First-principles data

r2SCAN run on Bi1 Pd4 Pt4 (space group I4/mmm, no. 139), neutral bismuth-on-palladium antisite defect, 27-atom cell, from the pure elements finished: defect formation enthalpy ΔHf = 0.7 eV
PBEsol run on (1 0 0)-oriented Bi1 Pd8 Pt2 surface (space group C2/m, no. 12), 20.7 Å film finished: WF = 5.2 eV
r2SCAN run on Ag1 In1 Sr6 (space group C2/m, no. 12) finished: lattice constant a = 8.206 angstrom, cell length b = 8.206 angstrom, c = 11.16 angstrom
PBEsol run on (1 0 1)-oriented Cu1 Rh5 surface (space group P4/mmm, no. 123), 10.4 Å film finished: WF = 4.8 eV
HSE12s run on iron(II) fluoride (FeF2), (001)-cut slab, about 10 Å thick, with Br for the outermost F finished: magnetic moment per atom = 1.3 μB/atom
r²SCAN+D3(BJ) run on Hf2 S3 Se3 Sn1 (space group P3m1, no. 156), neutral sulfur vacancy (site 2 of 3), 63-atom cell finished: mean radial shift ⟨Δr⟩ of the defect's first neighbours (negative if inward) = 0.079 angstrom, maximum displacement of a host atom from its unrelaxed position = 0.572 angstrom
BEEF-vdW run on CdZn5Te6 (space group P3m1), neutral Te vacancy (site 5 of 6), 36-atom cell, from the pure elements (remark: doubtful: it includes the strain energy of another functional's geometry) finished: defect formation enthalpy ΔHf = 2.5 eV
r2SCAN run on cubic perovskite strontium metasilicate, iridium dopant on a silicon site, 25% Ir finished: lattice constant a = 3.737 angstrom, mean distance between the dopant and its 6 nearest neighbours = 1.994 angstrom, relative change in volume per atom = 6.617 %
mBEEF run on Al1 Mo1 N1 Ti1 (space group P63mc, no. 186), vanadium dopant on a molybdenum site, 1 in 8 (remark: doubtful: it includes the strain energy of another functional's geometry) finished: energy of substitution = -1.3 eV
r²SCAN+SOC run on infinite-layer CaCuO2, silicon dopant on a copper site, 1 in 8 finished: density of electronic states g(E) within roughly 0.4 eV on either side of the Fermi level = 0.205 states/eV per atom
PBEsol run on pyrite iridium oxide finished: density of electronic states g(E) within roughly 0.4 eV on either side of the Fermi level = 0.612 states/eV per atom
HSE06 run on Pt4NiCu4, (001) film, about 7 Å thick (on the ordered crystal's own axes), with Au for the outermost Cu finished: theoretical band gap Eg = 0.0 eV
PBEsol run on stannite CuZn2InS4 (space group I-42m), (100) surface, 13.6 Å film finished: surface energy per unit area = 1.0 J m-2
r²SCAN+rVV10 run on wurtz-stannite Cu2CdSiS4, vanadium dopant on a silicon site, 1 in 4 finished: total magnetization of the cell = 1 Bohr magnetons, largest local spin magnetic moment μ_spin = 1.158 Bohr magnetons
r2SCAN run on (10-10)-oriented Ag1 Cu4 Ni1 surface (space group P-3m1, no. 164), 6.7 Å film finished: WF = 4.5 eV
r²SCAN+rVV10 run on Au1 Cu1 Hf8 Ni6 (space group Cm, no. 8) (remark: doubtful: it includes the strain energy of another functional's geometry) finished: ΔHf = -0.4 eV atom⁻¹
r2SCAN run on C4 Mo1 W1 Zr2 (space group P2/m, no. 10), neutral tungsten-on-molybdenum antisite defect, 32-atom cell, from the pure elements finished: defect formation enthalpy ΔHf = 0.0 eV
PBEsol run on C1 Ge3 Si6 (space group R3m, no. 160) (remark: without LO-TO splitting) finished: top zone-centre optical mode = 720 cm^-1
PET-OMAD-S (machine-learned potential) run on Cd1 Mg2 Te4 Zn1 (space group Pmm2, no. 25), neutral zinc-on-tellurium antisite defect (next to 2 Cd and 2 Mg), 32-atom cell, from the pure elements finished: defect formation enthalpy ΔHf = 3.3 eV
r²SCAN+SOC run on C2 Mo2 V1 (space group R-3m, no. 166) finished: density of electronic states g(E) within roughly 0.2 eV on either side of the Fermi level = 0.527 states/eV per atom
HSE12s run on Mo1 S3 Se1 W1 (space group P2/m, no. 10), 2D form, 2 layers finished: electron affinity (EA) = 4.3 eV
HSE06 run on (1 0 0)-oriented Cu2 Mg1 Y2 surface (space group P4/mbm, no. 127), 11.4 Å film finished: theoretical band gap Eg = 0.0 eV
PBEsol run on Bi2 Ra2 Zn1 (space group Ibam, no. 72) finished: Debye temperature from elastic wave velocities = 133.5 K
PET-OMat-S (machine-learned potential) run on Co6 Ga5 Hf1 (space group Cmmm, no. 65) finished: volume = 13 Å3/atom
HSE06 run on Tl4ZrSe4 (space group C2/m), sheet, 2 layers finished: electron affinity (EA) = 3.1 eV
HSE06 run on Mg4HgSeTe4 (space group Imm2) finished: theoretical density = 4.513 g/cm^3, ⟨dNN⟩ = 2.719 angstrom, lattice constant a = 4.533 angstrom, cell length b = 22.64 angstrom, c = 6.363 angstrom, average distance d_avg from Mg to the 4 nearest atoms = 2.766 angstrom
HSE06 run on Al3 Cu1 Ni2 (space group P21/m, no. 11), neutral copper-on-nickel antisite defect (site 1 of 2), 24-atom cell finished: density of electronic states g(E) within roughly 0.4 eV on either side of the Fermi level = 0.213 states/eV per atom
r²SCAN+rVV10 run on (1 0 1)-oriented delta′-dititanium nitride surface, 7.4 Å film finished: WF = 2.9 eV
HSE06 run on (11-20)-oriented C2 Hf3 Nb1 Si2 surface (space group P3m1, no. 156), 6.4 Å film (remark: doubtful: it includes the strain energy of another functional's geometry) finished: surface energy per unit area = 2.3 J m-2
HSE06 run on As2 Ba1 Ge2 (space group P42mc, no. 105) finished: lattice constant a = 7.852 angstrom, c = 8.701 angstrom; vs experiment: a = 7.786, c = 8.664 Å
HSE06 run on (10-10)-oriented Ag1 O2 Tl1 surface (space group R-3m, no. 166), 9.9 Å film finished: WF = 6.1 eV
rVV10 run on Se6 Sn1 V1 Zr1 (space group Cm, no. 8) finished: magnetic moment per atom = 0.1 μB/atom